Calculated properties

## K2TlW2Mo2O12 (P-4m2)
r²SCAN results
photon-energy span of the optically clear window above the lowest-lying plasmon mode: 0.00 eV
width of the photon-energy range with indefinite permittivity: 0.00 eV
CIELAB chroma: 23
lightness L*: 38
a* value: 23
CIELAB yellow-blue coordinate b*: -1

## Rh2H3(10-14) (R-3c)
r²SCAN results
workfunction: 5.30 eV

## ZnAu2O4 (C2/m), temperature: 900, bands: hse06, carriers: electrons, doping: 19
phonons at Γ and the response to a field (r2SCAN) results
static permittivity entered in the AMSET transport calculation: 10.9
polar phonon effective energy ħω_eff: 38 meV

## Mg6Be24Se25S5 (P-4m2)
r2SCAN+rVV10 results
formation enthalpy: -1.06 eV per atom

## Cd2SeS (P-4m2)
Slack's formula on r2SCAN's elastic constants results
Slack-model lattice thermal conductivity κL at 300 K: 1.4 W/m·K

## B2 MnNi (Pm-3m)
r²SCAN results
cell volume per atom: 12.4 A^3/atom
experimental value: volume = 13.23 Å³/atom (diffraction)

## Sr6Ge3N4 (Ccce)
GGA-PBEsol results
formation enthalpy: -0.62 eV per atom

## Sn(TeO3)2(10-2) (P21/c)
r2SCAN+rVV10 results
ionisation energy: 7.20 eV